DFT results

Al1 B2 N2 P1 (space group No. 119), -2.4% uniaxial strain along [100]
functional: DFT (PBEsol)
lattice parameter c: 12.77 angstrom
theoretical density: 3.253 g/cm³
average nearest-neighbor distance: 1.751 angstrom
min. B–1NN distance: 1.678 angstrom
distance from B to its farthest first-shell neighbor: 1.909 angstrom
mean ε$_{trans}$: 0.387 %

CdCl2-type CdBr2 (space group R-3m), +1.5% uniaxial strain along [11-20]
functional: PBE+D3(BJ)
lattice parameter c: 18.78 angstrom
theoretical density: 5.159 g/cm³
average nearest-neighbor distance: 2.786 angstrom
min. Br–1NN distance: 2.786 angstrom
distance from Br to its farthest first-shell neighbor: 2.810 angstrom
mean ε$_{trans}$: -0.467 %
measured: unstrained CdBr2 (C19, R-3m): density 5.192 g/cm³; unstrained CdBr2 (trigonal, R-3m): a = 3.965, c = 18.7 Å

alpha-alane (aluminium hydride), +2% biaxial strain in the (10-10) plane
functional: DFT (PBEsol)
lattice parameter c: 11.98 angstrom
theoretical density: 1.525 g/cm³
average nearest-neighbor distance: 1.728 angstrom
min. Al–1NN distance: 1.726 angstrom
distance from Al to its farthest first-shell neighbor: 1.736 angstrom
lattice strain Δd/d$_0$ of the (10$\bar{1}$0) planes: -0.311 %
measured: unstrained AlH3 (R-3c): a = 4.449, c = 11.804 Å (powder), density 1.42 g/cm³

hcp zinc (space group No. 194), +3% biaxial strain in the (11-20) plane
functional: DFT (PBEsol)
remark: doubtful
lattice parameter c: 5.043 angstrom
min. Zn–1NN distance: 2.569 angstrom
distance from Zn to its farthest first-shell neighbor: 2.970 angstrom
lattice strain Δd/d$_0$ of the (11$\bar{2}$0) planes: -0.902 %
measured: unstrained Zn (hcp, P63/mmc): a = 2.66, c = 4.937 Å